Calculated properties

- Sc2FeCo3 [R-3m], -0.8% biaxial strain in the (0001) plane: DFT-PBEsol density of states N(E) averaged over approximately E_F ± 0.2 eV 1.166 states/eV per atom, electron spin polarization in an energy window around E_F -17.20 %, largest single-site spin moment (m_max) 1.748 Bohr magnetons, E_MAE (easy axis > 0) -0.061 meV per atom, MAE density (easy axis if positive) -0.756 MJ/m³, μ_orb of the most magnetic element 0.042 Bohr magnetons
- TiSi2-type TiGe2, +0.5% (010) biaxial strain: rVV10+SOC density of states N(E) averaged over approximately E_F ± 0.2 eV 0.399 states/eV per atom, strain energy per atom 0.770 meV per atom, direction-averaged in-plane stress σ_ip (positive for tension) 1.489 GPa
- Au3 V2 Zn1 [P4/mmm, #123], cell parameters taken from V2Pt3Zn: SOGGA11 density of states N(E) averaged over approximately E_F ± 0.2 eV 0.918 states/eV per atom
- Cl3 Cs1 Ta1 [P63/mmc, #194]: AM05 (remark: doubtful: the k-mesh, or the interpolation on it, may be too coarse) density of states N(E) averaged over approximately E_F ± 0.2 eV 0.347 states/eV per atom
- Ir1 La1 O6 Sb1 [P312, #149]: LAK density of states N(E) averaged over approximately E_F ± 0.2 eV 0.200 states/eV per atom, electron spin polarization in an energy window around E_F -98.42 %, largest single-site spin moment (m_max) 0.753 Bohr magnetons
- PtNi [R-3m]: WC density of states N(E) averaged over approximately E_F ± 0.2 eV 1.514 states/eV per atom, average band velocity magnitude at E_F 3.255 10⁵ m/s, electron spin polarization in an energy window around E_F -64.20 %, largest single-site spin moment (m_max) 0.776 Bohr magnetons [measured: Ni0.5Pt0.5 (alloy, Fm-3m): ordered moment = 0.28 μB (for Ni, magnetic diffuse neutron scattering)]
- Co3 Nb1 Si5 [I-4m2, #119]: DFT-PBEsol density of states N(E) averaged over approximately E_F ± 0.2 eV 0.325 states/eV per atom, polycrystalline shear modulus in the Voigt-Reuss-Hill approximation 85.51 GPa, Hill Young's modulus E_H 223.5 GPa, elastic modulus C11 319.7 GPa, elastic modulus C12 116.7 GPa, elastic modulus C13 143.9 GPa
- ordered Sn0.25Ge0.75S [Pmmm, #47]: mBEEF density of states N(E) averaged over approximately E_F ± 0.2 eV 0.027 states/eV per atom
- Mg1 Pt4 Sn2 Sr1 [R-3m, #166], +1.5% [0001] uniaxial strain: v2-sregTM density of states N(E) averaged over approximately E_F ± 0.2 eV 0.356 states/eV per atom
- C3 Ge3 Si4 [Cm, #8], +1.5% (100) biaxial strain: DFT-PBEsol density of states N(E) averaged over approximately E_F ± 0.2 eV 0.107 states/eV per atom, strain energy per atom 2.674 meV per atom, direction-averaged in-plane stress σ_ip (positive for tension) 2.348 GPa
- C5 Mo1 Si4 [R3m, #160]: GFN1-xTB (tight binding) density of states N(E) averaged over approximately E_F ± 0.2 eV 0.258 states/eV per atom
- Ag2 Ga3 Y2 [C2/m, #12]: hybrid DFT (HSE06) density of states N(E) averaged over approximately E_F ± 0.2 eV 0.311 states/eV per atom
- Cl6 Cs2 Ga1 Tl1 [P4/mmm, #123], cell parameters taken from Cs2TlInCl6: LAK density of states N(E) averaged over approximately E_F ± 0.2 eV 0.159 states/eV per atom
- Ga2Mg5Bi [I4/mmm], +1.6% biaxial strain in the (001) plane, other dimensions held: DFT (r2SCAN) density of states N(E) averaged over approximately E_F ± 0.2 eV 0.380 states/eV per atom, strain energy per atom 3.466 meV per atom, direction-averaged in-plane stress σ_ip (positive for tension) 1.625 GPa
- Ag1 Cu4 Ir3 [Cm, #8]: SOGGA density of states N(E) averaged over approximately E_F ± 0.2 eV 1.074 states/eV per atom
- Al2 Co1 In1 [Cmcm, #63]: HSE03 density of states N(E) averaged over approximately E_F ± 0.2 eV 0.294 states/eV per atom
- Al2Pt [Cmc21]: DFT (r2SCAN) density of states N(E) averaged over approximately E_F ± 0.2 eV 0.250 states/eV per atom
- Co1 Cu4 Ni3 [P4mm, #99]: PBEsol+SOC density of states N(E) averaged over approximately E_F ± 0.2 eV 0.912 states/eV per atom, largest single-site spin moment (m_max) 1.661 Bohr magnetons, largest magnitude of the atomic orbital moment μ_L 0.104 Bohr magnetons
- rhombohedral LaNiO3: DFT (r2SCAN) density of states N(E) averaged over approximately E_F ± 0.2 eV 0.301 states/eV per atom
- Mn1 O6 Re1 Sr2 [Fm-3m, #225], at 4 GPa: LAK (remark: doubtful) density of states N(E) averaged over approximately E_F ± 0.2 eV 0.406 states/eV per atom, electron spin polarization in an energy window around E_F -28.66 %, largest single-site spin moment (m_max) 3.539 Bohr magnetons
- Ag3 Cu1 Se2 [R32, #155], -1% (11-20) biaxial strain: BEEF-vdW density of states N(E) averaged over approximately E_F ± 0.2 eV 0.065 states/eV per atom, strain energy per atom 1.070 meV per atom, direction-averaged in-plane stress σ_ip (positive for tension) -0.733 GPa
- In3 Pd4 Sb1 Sn2 [P3m1, #156], cell parameters taken from Au4In3Sn2Sb: DFT (r2SCAN) density of states N(E) averaged over approximately E_F ± 0.2 eV 0.381 states/eV per atom
- Al1 In1 P1 Sb1 [P21/m, #11]: AM05 density of states N(E) averaged over approximately E_F ± 0.2 eV 0.293 states/eV per atom
- Mn2 N1 Ni1 Pt1 [P4/mmm, #123], at 10 GPa: hybrid DFT (HSE06) density of states N(E) averaged over approximately E_F ± 0.2 eV 0.168 states/eV per atom, electron spin polarization in an energy window around E_F -24.95 %, polycrystalline shear modulus in the Voigt-Reuss-Hill approximation 113.4 GPa, Hill Young's modulus E_H 290.4 GPa, elastic modulus C11 384.7 GPa, elastic modulus C12 140.2 GPa
- La2Au3Al4Ge [P-4m2], -3% uniaxial strain along [100], other dimensions held: r²SCAN+SOC density of states N(E) averaged over approximately E_F ± 0.2 eV 0.350 states/eV per atom, strain energy per atom 9.694 meV per atom, longitudinal stress in uniaxial tension (+) or compression (−) -5.203 GPa
- La1 V2 [P6/mmm, #191]: PBEsol+SOC (remark: not the ground state; doubtful) density of states N(E) averaged over approximately E_F ± 0.2 eV 1.602 states/eV per atom
- cubic perovskite SrVO3: r²SCAN+rVV10 density of states N(E) averaged over approximately E_F ± 0.2 eV 0.293 states/eV per atom, electron spin polarization in an energy window around E_F 89.33 %, largest single-site spin moment (m_max) 0.875 Bohr magnetons
- Rh5Co [P-3m1]: hybrid DFT (HSE06) density of states N(E) averaged over approximately E_F ± 0.2 eV 0.734 states/eV per atom, electron spin polarization in an energy window around E_F -12.81 %, largest single-site spin moment (m_max) 2.328 Bohr magnetons
- As1 Cs4 Hg2 Sb1 [Amm2, #38], cell parameters taken from Cs4Au2AsSb: DFT-PBEsol density of states N(E) averaged over approximately E_F ± 0.2 eV 0.643 states/eV per atom
- InScPt2Ga2 [P-3m1], at 7.5 GPa: revTPSS density of states N(E) averaged over approximately E_F ± 0.2 eV 0.422 states/eV per atom
- Bi1 P1 [C2/m, #12], at 0.5 GPa: DFT-PBEsol density of states N(E) averaged over approximately E_F ± 0.2 eV 0.322 states/eV per atom
- WCr4Mo2 [R-3m]: DFT-PBEsol density of states N(E) averaged over approximately E_F ± 0.2 eV 0.684 states/eV per atom